According to DFT (PBEsol), LaInHgSe3 (space group Cmcm) has an E_form of -0.92 eV per atom.
According to DFT (LDA), TlCaSbBr6 (space group P312) (remark: doubtful: it includes the strain energy of another functional's geometry) has an E_form of -1.39 eV per atom.
At the MACE-MPA-0 (machine-learned potential) level, Ta5Mn4Ni (space group P4/mmm) shows an E_form of -0.25 eV per atom.
At the DFT (PBEsol) level, ZrIn6 (space group Fm-3m) shows an E_form of -0.12 eV per atom.
According to SOGGA11, GaAlP2 (space group Pmm2) (remark: doubtful: it includes the strain energy of another functional's geometry) has an E_form of -0.57 eV per atom.
At the r2SCAN+rVV10 level, Nb5S2 (space group I4/mmm) (remark: doubtful: it includes the strain energy of another functional's geometry) shows an E_form of -0.67 eV per atom.
According to OFR2, MgMnFe2N (space group P4/mmm) (remark: doubtful: it includes the strain energy of another functional's geometry) has an E_form of -0.15 eV per atom.
At the DFT (PBEsol) level, Mn2FeMoO6 (space group R3) (remark: doubtful: the run may have ended in a false, metastable or unconverged electronic or spin state) shows an E_form of -1.60 eV per atom.
According to optB88-vdW, HfTa5C3Ge3 (space group P3m1) (remark: doubtful: it includes the strain energy of another functional's geometry) has an E_form of 0.07 eV per atom.
According to r2SCAN+rVV10, Cr4AlGa (space group P4/nmm) (remark: doubtful: it includes the strain energy of another functional's geometry) has an E_form of 0.07 eV per atom.
According to DFT (r2SCAN), BaZnSi (space group P6_3/mmc) has an E_form of -0.46 eV per atom.
At the DFT (r2SCAN) level, Mg2SiS4 (space group P-3m1) shows an E_form of -1.30 eV per atom.
At the hybrid DFT (HSE06) level, Nb5Ni2 (space group I4/mmm) shows an E_form of -0.06 eV per atom.
At the DFT (r2SCAN) level, PuAl (space group P4/mmm) shows an E_form of -0.36 eV per atom.
According to PET-MAD-S 1.6 (machine-learned potential), TlSbF6 (space group R-3m) (started as C2/m) has an E_form of -2.48 eV per atom.
At the RPA@r2SCAN level, SiS2 (space group C2/m) shows an E_form of -0.63 eV per atom. As measured, SiS2 (Ibam) has a formation enthalpy of -250 kJ/mol (298 K, thermochemical tables).
According to DFT (r2SCAN), CdGeS2 (space group P4/mmm) has an E_form of -0.43 eV per atom.
According to RPA@r2SCAN, Ni2CuSn (space group P4/mmm) has an E_form of -0.16 eV per atom.
At the rVV10 level, PbGeBr4 (space group P2/m) shows an E_form of -1.02 eV per atom.
At the DFT (r2SCAN) level, Mg2Zn6SeSTe6 (space group Cm) shows an E_form of -0.79 eV per atom.
At the PBEsol+D3(BJ)-ATM level, SrGeF6 (space group Fm-3m) shows an E_form of -3.08 eV per atom.
According to rSCAN, Ti3PtSi4 (space group Pm) (remark: doubtful: it includes the strain energy of another functional's geometry) has an E_form of -0.60 eV per atom.
According to rev-vdW-DF2, CoPSe4 (space group C2/m) has an E_form of -0.22 eV per atom.
At the DFT (r2SCAN) level, AlSH (space group P-6m2) shows an E_form of -0.17 eV per atom.
According to MACE-MPA-0 (machine-learned potential), Sc2SbSe (space group R-3m) has an E_form of -1.27 eV per atom.
According to DFT (r2SCAN), Rh2AgGe (space group Fm-3m) has an E_form of -0.15 eV per atom.
At the SevenNet-0 (machine-learned potential) level, SnHg2F6 (space group P-62m) shows an E_form of -1.74 eV per atom.
At the DFT (r2SCAN) level, Cu6S5Se (space group R3m) shows an E_form of -0.26 eV per atom.
According to MACE-MPA-0 (machine-learned potential), Fe5Si (space group P-3m1) has an E_form of -0.18 eV per atom.
At the DFT (r2SCAN) level, Ga3N2P (space group R3) shows an E_form of -0.39 eV per atom.
According to rev-vdW-DF2, AgBr4 (space group C2/m) has an E_form of -0.34 eV per atom.
At the hybrid DFT (HSE06) level, Lu3As2Se (space group P-3m1) (remark: doubtful: it includes the strain energy of another functional's geometry) shows an E_form of -1.78 eV per atom.